Calculated properties

## URh2Si2 in P4/nmm
PET-OMat-S (machine-learned potential) results
volume per atom: 16.5 Å³/atom
experiment: URh2Si2 (I4/mmm): volume = 16.10 Å³/atom (diffraction)

## rhombohedral HfO6SnZn2 in R3
DD-r²SCANH results
calculated band gap Eg: 5.01 eV

## tetragonal Al4CoLa2Ru3 in P-4m2, using the La2Ru3CoGa4 cell parameters
PET-OMat-S (machine-learned potential) results
elastic tensor component C44: 20.15 GPa
ν (Hill average): 0.367
aggregate compressional wave velocity VP: 4.566 km/s
isotropic aggregate VS: 2.094 km/s
Debye temperature ΘD from the average sound velocity: 263.9 K

## tetragonal Al5Co4Ta in P4/mmm
HSE06 hybrid DFT results
bulk elastic modulus: 192 GPa